DFT results

formula, symmetry, case, method, remark, result, observed
SrGaTlS4, P4/nbm, -, r²SCAN+D3(BJ)-ATM+SOC, -, calculated smallest direct gap 2.178 eV, -
rhombohedral CaZrO3, "R-3c, rhombohedral", -, GW (G₀W₀@HSE06), -, calculated smallest direct gap 6.120 eV, -
cubic W3Ru, "Pm-3n, cubic", -, PBEsol+DMFT, -, largest lasting moment of a d shell in the paramagnet 0.144 μB; largest instantaneous moment of a d shell 1.562 μB; mass enhancement of the quasiparticles 1.056, -
rhombohedral InScO3, "R32, rhombohedral", -, GGA-PBEsol, without LO-TO splitting, highest zone-center phonon frequency 611 cm⁻¹, -
CrNiP, P-62m, -, SevenNet-0 (machine-learned potential), -, volume 11 Å³ per atom, -
tetragonal LaVO4, "I41/a, tetragonal", -, MACE-MPA-0 (machine-learned potential), -, volume 14 Å³ per atom, "LaVO4 (P21/c): volume = 13.90 Å³/atom (293 K, diffraction)"
tetragonal TaNbMoRh, "P4mm, tetragonal", -, PET-OMat-S (machine-learned potential), -, volume 17 Å³ per atom, -
trigonal HfPt2O6, "P-31m, trigonal", -, GGA-PBEsol, -, shear modulus (Hill average) 95.12 GPa; Young's modulus (Hill average) 250.6 GPa; elastic constant C11 404.9 GPa; elastic constant C12 207.1 GPa; elastic constant C13 189.9 GPa, -
Ga2Al2PSb3, Fmm2, -, r²SCAN, -, volume 27 Å³ per atom, -
orthorhombic LaScO3, "Imma, orthorhombic", -, GGA-PBEsol, -, calculated band gap 4.0 eV, LaScO3 (Pnma): band gap = 6.0 eV (onset of optical conductivity)
tetragonal ZrCu5Ga, "P4/mmm, tetragonal", -, r²SCAN, -, volume 15 Å³ per atom, -
CuAg3Si2Se6, P1, at 0.5 GPa, GGA-PBEsol, -, lowest optical phonon at the zone centre (negative if imaginary) 27.30 cm⁻¹, -